Q: What does r²SCAN give for MnNb₂Te₄ (No. 12)?
A: The shear modulus G is 29.7 GPa, the elastic modulus is 76.5 GPa, the Poisson's ratio ν is 0.29, the ρ is 7.13 g/cm^3, the bulk modulus (K) is 59.5 GPa and the elastic anisotropy (universal index) is 1.0.

Q: What does r2SCAN+rVV10 give for CsYAs₂S₇ (No. 5)?
A: The electric field gradient (EFG) Vzz at arsenic nuclei is 8.08 ×10²¹ V/m², the EFG asymmetry parameter η at the As site is 0.11, the magnitude of e²qQ/h at the As site is 60.7 MHz and the highest As NQR frequency is 30.4 MHz.

Q: What does r2SCAN+rVV10 give for BaSrGaGeN (No. 11)?
A: The incompressibility is 49 GPa.

Task: estimate the r²SCAN result for MgTa2O6 (Pmn21).
Answer: shear modulus G 91.5 GPa, elastic modulus 227 GPa, Poisson's ratio ν 0.24, ρ 7.55 g/cm^3, bulk modulus (K) 142 GPa and elastic anisotropy (universal index) 0.52
Measurements on MgTa2O6 (P42/mnm) find a bulk modulus of 205.8 GPa (powder, high-pressure synchrotron X-ray diffraction).

Q: What does r²SCAN give for 36H-SiC (P3m1)?
A: The band gap pressure coefficient is -0.5 meV/GPa, the calculated band gap volume deformation potential is 0.12 eV, the calculated V(∂Eg^dir/∂V) is -0.13 eV and the bulk modulus (K) is 228 GPa.
As measured, SiC (3C, F-43m) has a pressure slope of the gap of -3.4 meV/GPa (from re-analysis of measured pressure data). As measured, SiC (phase not stated) has a bulk modulus of 213.1 GPa (ceramic, hot-pressed, sample density 3.177 g/cm3, ultrasonic).

Q: What does r2SCAN+rVV10 give for RbAgAl2Br8 (P-3)?
A: The energy separation between the two highest valence bands is 0.00 eV.

Task: estimate the r2SCAN with spin–orbit coupling result for Sc₂Fe₅AlB₂ (No. 127).
Answer: magnetocrystalline anisotropy constant 1.38 MJ/m³, magnetic anisotropy ΔE 0.21 meV per magnetic atom, magnetic anisotropy field HK 4.6 T, magnetic hardness parameter κ 1.76, theoretical maximum energy product 111 kJ/m³ and magnetic polarization J (spin only) 0.75 T

Q: What does r2SCAN+rVV10 give for RbZnCl₃ (No. 36)?
A: The energy above the convex hull is 5 meV per atom, the energy of cohesion is 3.11 eV per atom and the ρ is 3.12 g/cm^3.

Task: estimate the r²SCAN result for Sr₂Pt₄Si₃Sb (No. 115).
Answer: ωp 4.64 eV, root-mean-square Fermi velocity 6.23 ×10⁵ m/s, ρ0λ product 14.8 ×10⁻¹⁶ Ω m², min. plasma freq. 2.41 eV, maximum Drude plasma frequency 5.42 eV and ρλ product along the best axis 10.7 ×10⁻¹⁶ Ω m²

Q: What does r²SCAN give for Li₂Ag₂ZnF₆ (No. 12)?
A: The average QTAIM charge of Li is 0.92 e, the average QTAIM charge of Ag is 0.75 e, the average QTAIM charge of Zn is 1.49 e and the average QTAIM charge of F is -0.81 e.

Task: estimate the r²SCAN result for V₄GeC₂S (No. 187).
Answer: interband imaginary permittivity ε″ at 0.5 eV 82, interband imaginary permittivity ε″ at 0.75 eV 62, interband imaginary permittivity ε″ at 1 eV 62, interband imaginary permittivity ε″ at 1.25 eV 35, interband imaginary permittivity ε″ at 1.5 eV 25 and interband imaginary permittivity ε″ at 2 eV 15

Q: What does r²SCAN give for V6CoNi (Pm-3)?
A: The cell volume per atom is 12.4 Å³/atom.

Task: estimate the r²SCAN result for ScPdAs (No. 189).
Answer: ωp 1.40 eV, root-mean-square Fermi velocity 3.25 ×10⁵ m/s, ρ0λ product 87.6 ×10⁻¹⁶ Ω m², min. plasma freq. 1.09 eV, maximum Drude plasma frequency 1.88 eV and ρλ product along the best axis 53.1 ×10⁻¹⁶ Ω m²

Task: estimate the r2SCAN+rVV10 result for CuSn(NH₃)₂(OH)₆ (No. 2).
Answer: shear modulus G 17.4 GPa, elastic modulus 45.8 GPa, Poisson's ratio ν 0.32, ρ 3.18 g/cm^3, bulk modulus (K) 40.5 GPa and elastic anisotropy (universal index) 3.2

Task: estimate the r2SCAN+rVV10 result for HgPuI₂ (No. 160).
Answer: total magnetic moment per atom 1.50 μ_B/atom

Q: What does r²SCAN give for BiPtF₇ (No. 14)?
A: The ΔHf is -2.03 eV per atom.

Q: What does r²SCAN give for NaHg₂F₅ (No. 63)?
A: The 5d orbital population per Hg atom (occupied states) is 9.9, the band center ε_5d − E_VBM of occupied Hg states is -3.88 eV, the 2p orbital population per F atom (occupied states) is 5.7 and the band center ε_2p − E_VBM of occupied F states is -2.42 eV.

Task: estimate the HSE06 result for C₆H₄BrNO₃ (No. 14).
Answer: calculated band gap Eg 2.26 eV

Q: What does r2SCAN+U shifted to the HSE06 gap give for ZnAlCrO₄ (No. 74)?
A: The direct absorption onset at α = 1 μm⁻¹ is 5.48 eV, the calculated onset–gap separation (E_onset − E_gap) is 0.42 eV, the direct absorption onset at α = 10 μm⁻¹ is 5.70 eV, the direct-transition absorption coefficient α(589 nm) is 0.00 per μm and the photovoltaic efficiency limit of a 0.5 μm film from direct optical transitions is 0.0 %.

Task: estimate the r²SCAN result for Ag₄Zn (No. 12).
Answer: closest Ag–Zn contact distance 2.74 Å

Task: estimate the r2SCAN+U result for Hg₂PuF₈ (No. 82).
Answer: width of the fully spin-polarized energy window below the VBM 0.45 eV and onset of opposite-spin states above the bottom of the conduction band 0.39 eV

Task: estimate the r²SCAN result for Co₂N (No. 162).
Answer: electric field gradient (EFG) Vzz at cobalt nuclei 2.66 ×10²¹ V/m², EFG asymmetry parameter η at the Co site 0.83, magnitude of e²qQ/h at the Co site 27.1 MHz and highest Co NQR frequency 5.37 MHz

Q: What does r²SCAN give for perovskite LaErO₃?
A: The elastic tensor component C11 is 268 GPa, the elastic tensor component C12 is 104 GPa, the elastic tensor component C13 is 117 GPa, the elastic tensor component C22 is 214 GPa, the elastic tensor component C23 is 106 GPa and the elastic tensor component C33 is 256 GPa.

Task: estimate the r2SCAN+U+rVV10 result for V₂AtBr₅ (No. 5).
Answer: maximum local spin magnetic moment μ_spin within a sphere 1.82 μB